Calculated properties

DFT-LDA predicts that Ru₆WMoGe₈ (R3) has a calculated band gap of 0.00 eV.
GW (G₀W₀@r²SCAN) gives an isolated sheet of Mo₂WS₆ (biaxial strain ε∥ = +4.5%) a calculated band gap of 1.63 eV.
DFT-LDA predicts that CrCaO₂ (P4/mmm) (with the lattice vectors of CaCuO₂) has a calculated band gap of 0.00 eV.
HSE06 hybrid DFT gives Al₂In (I4/mmm) (remark: doubtful: it relaxed to a cell whose proportions differ from the given one's by over 8%) a calculated band gap of 0.00 eV.
optPBE-vdW predicts that Ti₃Sc₂N₄ (P-3m1) (biaxial ε∥ = +1%, (0001) plane) has a calculated band gap of 0.00 eV.
TASK predicts that InCdLiSe₃ (Cm) (biaxial ε∥ = +2%, (010) plane) has a calculated band gap of 2.32 eV.
HSE06+D3(BJ) gives delta-GaSe a calculated band gap of 1.85 eV. As measured, GaSe (P63mc) has a band gap of 2.3 eV (film, 3 layers, 77 K, scanning tunnelling spectroscopy).
TASK predicts that SnFeLaBaO₆ (Pc) (NSP calculation) has a calculated band gap of 0.00 eV.
HSEsol predicts that TiHf₃Ca₄O₁₁ (Pm) (with the lattice vectors of Sr₄Hf₃TiO₁₁) has a calculated band gap of 0.82 eV.
mBJ predicts that CrLiS₂ (C2/m) (under 3 GPa) has a calculated band gap of 1.62 eV.
GGA-PBEsol gives Y2PdMn3Ga4 (P-4m2) a calculated band gap of 0.00 eV.
HISS gives Ni₆Co₂FeMn₃ (Pmm2) (biaxial ε∥ = -2%, (001) plane) a calculated band gap of 0.00 eV.
PBEsol+D3(BJ) gives CaPS₃ (R-3) a calculated band gap of 2.65 eV.
HSE06 hybrid DFT gives ZrAu₂K₂Te₄ (C2) a calculated band gap of 0.87 eV.
HSE06@PBE predicts that SrAs2O6 (P-31m) (at 7.5 GPa) has a calculated band gap of 5.93 eV.
HSE06 hybrid DFT predicts that Fe₂MnSi (Fm-3m) (biaxial ε∥ = -2%, (001) plane) has a calculated band gap of 0.00 eV.
DD-r²SCANH predicts that Ca2TeCl2 (P-3m1) has a calculated band gap of 4.36 eV.
GGA-PBEsol gives Cu₆SrAs₂ (P4/mmm) a calculated band gap of 0.00 eV.
mTASK predicts that HfFe2Pd9 (P4/mmm) (+2% biaxial strain in the (110) plane, other dimensions held) has a calculated band gap of 0.00 eV.
GGA-PBEsol predicts that CuAl2-type Cr₂B (+1% [001] uniaxial strain) has a calculated band gap of 0.00 eV. Experimentally, unstrained Cr2B (tetragonal, I4/mcm) has a band gap of 0 eV (metallic, no gap).
revPBE0 gives ZrHgCu₂S₂Te₂ (C2) a calculated band gap of 1.66 eV.
LAK predicts that PbMoF6 (P312) (+3% uniaxial strain along [0001], other dimensions held) has a calculated band gap of 0.59 eV.
r2SCAN meta-GGA predicts that Cu₃Au₂ (C2/m) has a calculated band gap of 0.00 eV.
SOGGA gives 1T-NiLi₂O₂ (↑↑↓) a calculated band gap of 1.08 eV.